Simulation summary

When GaNb<sub>4</sub>C<sub>2</sub> [#166] is calculated with PET-MAD-S 1.6 (machine-learned potential) (remark: without LO-TO splitting), the ω<sub>max</sub>(Γ) is 610 cm-1. When W<sub>4</sub>CrSc [#8] (at 3 GPa) is calculated with HSE, the volume per atom is 15.6 Å^3/atom. When TiNiO<sub>3</sub> [#146] is calculated with HSE, the largest atomic spin magnetic moment is 1.707 Bohr magnetons. Experiment gives TiNiO3 (R-3) an ordered moment of 2.25 μB (for Ni). We ran GLLB-SC on C4H6I2N2Zn [Cmcm] (at 4 GPa) and found that its electron effective mass is 1.39 m_e. When C<sub>3</sub>H<sub>12</sub>GaN [#160] (at 2 GPa) is calculated with r2SCAN+D3(BJ) (remark: doubtful), the harmonic mean of the directional hole effective masses is 1.527 m_e. We ran r2SCAN+rVV10 on 2H-WTe<sub>2</sub> (at 4 GPa) (remark: doubtful) and found that its harmonic mean of the directional hole effective masses is 1.073 m_e. When SrCoSb [P63/mmc] is calculated with rVV10 (remark: doubtful), the D(E) averaged from about 0.2 eV below to about 0.2 eV above E<sub>F</sub> is 1.108 states/eV per atom. When FeZrS<sub>2</sub> [#51] is calculated with SevenNet-l3i5 (machine-learned potential) (remark: not the ground state), the volume per atom is 17.0 Å^3/atom. When NaAg3HfTe4 [P-43m] (+2.4% uniaxial strain along [001], other dimensions held) is calculated with rev-vdW-DF2, the theoretical energy gap is 1.32 eV. We ran SevenNet-0 (machine-learned potential) on TiTaNiSi5 [P4/mmm] and found that its E<sub>form</sub> is -0.28 eV per atom. When Sn<sub>6</sub>ScMg [#123] is calculated with LAK (remark: doubtful), the D(E) averaged from about 0.2 eV below to about 0.2 eV above E<sub>F</sub> is 0.380 states/eV per atom. When SrBaNa<sub>2</sub>B<sub>2</sub>O<sub>6</sub> [#12] (C2/m order with 40% unlike pairs) is calculated with GGA-PBEsol, the E<sub>form</sub> is -2.59 eV per atom. We ran GGA-PBEsol on ZnGaInO<sub>4</sub> [#160] (+1.5% biaxial strain in the (11-20) plane) and found that its E<sub>strain</sub> is 3.727 meV per atom and its average in-plane stress (tensile positive) is 3.667 GPa. We ran TASK on AlGa<sub>3</sub>BSb<sub>5</sub> [#160] (+3% biaxial strain in the (0001) plane) and found that its D(E) averaged from about 0.2 eV below to about 0.2 eV above E<sub>F</sub> is 0.043 states/eV per atom. We ran GW (G0W0@PBEsol) on rhombohedral double perovskite TaBiBa<sub>2</sub>O<sub>6</sub> (at 2 GPa) and found that its lowest photon energy hν with α ≥ 10 μm⁻¹ is 4.130 eV, its reflectance at 589 nm is 15.04 %, its n at 589 nm is 2.267, its imaginary refractive index (589 nm) is 0.000, its n at 193 nm is 2.662 and its imaginary refractive index (193 nm) is 1.424. We ran HSE12 on Cd<sub>4</sub>Fe<sub>5</sub>Mn [#123] (on the lattice of MnFe5Ga4) and found that its theoretical energy gap is 0.00 eV.